WC gives Ni2SnSb (P-6m2) a volume per atom of 16.8 Å3/atom.

PBEsol predicts that SnGeSi4 (I-4m2) has a volume per atom of 22.6 Å3/atom.

PBEsol predicts that ordered In0.5Al0.5P (Pmm2) has a volume per atom of 22.8 Å3/atom.

r²SCAN gives Ti2Au3 (P4/nmm) a volume per atom of 16.9 Å3/atom.

HSE06 predicts that TiCu2Al (P4/mmm) has a volume per atom of 13.9 Å3/atom. As measured, TiCu2Al (Fm-3m) has a volume of 13.66 Å³/atom (diffraction).

r²SCAN predicts that fluorite cadmium fluoride (-2.25% [111] uniaxial strain) has a volume per atom of 13.1 Å3/atom. Experiment gives unstrained CdF2 (Fm-3m) a volume of 13.03 Å³/atom (diffraction).

BEEF-vdW gives HfRu2B2 (I4/mmm) a volume per atom of 12.2 Å3/atom.

r²SCAN predicts that ZrSb2 (zirconium diantimonide) (I4/mcm) has a volume per atom of 24.4 Å3/atom. Experimentally, ZrSb2 (Pnnm) has a volume of 24.13 Å³/atom (diffraction).

rev-vdW-DF2 gives AlS (R-3m) a volume per atom of 21.9 Å3/atom.

PBEsol predicts that Sr2AlTaO6 (P4/mmm) has a volume per atom of 12.0 Å3/atom.

Stillinger-Weber (force field) predicts that Cd3Hg3Se5Te (P3m1) has a volume per atom of 28.8 Å3/atom.

SevenNet-l3i5 (machine-learned potential) gives Ti5TaAl2C4 (P3m1) a volume per atom of 12.9 Å3/atom.

LDA gives BaPbSe2 (P63/mmc) a volume per atom of 31.2 Å3/atom.

LDA predicts that TiIrRhIn (I-4m2) has a volume per atom of 15.1 Å3/atom.

PBEsol+D3 gives Sn7Ge3PbSi (P3m1) (at 4.5 GPa) a volume per atom of 28.1 Å3/atom.

HISS predicts that RhGaS (Pmn21) (-1% [010] uniaxial strain) has a volume per atom of 15.9 Å3/atom.